We ran HSE06 on Zr4N3 (R-3m, No. 166) and found that its calculated band gap is 0.00 eV. When Ga2YSi2 (C2/m, No. 12) is calculated with PBEsol (remark: without LO-TO splitting), the top optical phonon is 425 cm⁻¹. We ran MS2 on SnInPd6 (Fm-3m, No. 225) and found that its density of states within about 0.2 eV of the Fermi level is 0.614 states/eV per atom. When ZnSiN2 (I-42d) (+1.2% biaxial strain in the (001) plane) is calculated with HSE06, the calculated band gap is 4.52 eV. When Pd2ZnAl (P4/mmm) (on the lattice of Pd2AuAl) is calculated with LDA, the density of states within about 0.2 eV of the Fermi level is 0.414 states/eV per atom and the mean Fermi velocity is 6.884 10⁵ m/s. We ran PBEsol+DMFT on WMoSe2Te2 (P3m1, No. 156) and found that its largest lasting moment of a d shell in the paramagnet is 0.050 μB and its largest instantaneous moment of a d shell is 1.777 μB. We ran r2SCAN on chalcopyrite CdSnP2 (I-42d) (+1.5% shear strain between [110] and [001]) (remark: without LO-TO splitting) and found that its top optical phonon is 345 cm⁻¹. When VTaB4 (P6/mmm, No. 191) is calculated with r2SCAN, the lattice constant a is 3.047 Å, the lattice constant c is 6.306 Å, the density is 9.011 g/cm³ and the mean distance to the nearest neighbour is 1.960 Å. When CdAs2 (I4_122, No. 98) (uniaxial strain ∥ [110]: -1.5%) is calculated with HSE06, the lattice constant a is 8.001 Å, the lattice constant c is 4.732 Å, the density is 5.750 g/cm³, the mean distance to the nearest neighbour is 2.528 Å, the shortest distance from As to its first shell of neighbours is 2.432 Å and the longest distance from As to its first shell of neighbours is 2.726 Å. When unstrained CdAs2 (I4122) is measured, a = 7.95, c = 4.67 Å (powder, X-ray diffraction). When unstrained CdAs2 (tetragonal, I4122) is measured, the density is 5.88 g/cm³. When IrGd (P6_3/mmc, No. 194) is calculated with LDA+U+SOC, the density of states within about 0.2 eV of the Fermi level is 0.712 states/eV per atom, the largest spin moment on one atom is 6.882 μB and the largest orbital moment on one atom, in size is 0.031 μB. When Al3RhRu3Nb (Amm2, No. 38) is calculated with HSE06 (remark: doubtful: it includes the strain energy of another functional's geometry), the energy of formation is -0.99 eV per atom. When ordered Ti2Se0.5S0.5 (P-6m2, No. 187) is calculated with PBEsol (remark: doubtful: the average over energy may be far from the value at the Fermi level itself, and can even change the other way), the density of states within about 0.2 eV of the Fermi level is 0.627 states/eV per atom. When AlTa2HfC4 (Pmmm, No. 47) is calculated with PET-OMAD-S (machine-learned potential), the energy of formation is -0.53 eV per atom. We ran r2SCAN on zircon-type VLaO4 and found that its mean lattice thermal conductivity at 300 K is 7.979 W/(m K), its lattice thermal conductivity across the c axis at 300 K is 7.097 W/(m K), its lattice thermal conductivity along the c axis at 300 K is 9.743 W/(m K) and its mean lattice thermal conductivity at 300 K with a single isotope of each element is 7.986 W/(m K). When RuSrO3 (I4/mcm, No. 140) (uniaxially strained by +2% along [001], zero transverse strain) is calculated with HSE06, the calculated band gap is 0.00 eV. When unstrained RuSrO3 (Pnma) is measured, the band gap is 0 eV (a metal, no gap). We ran HISS on HfTlS2Cl (P2_1/m, No. 11) (uniaxially strained by +3% along [010], zero transverse strain) and found that its calculated smallest direct gap is 2.647 eV.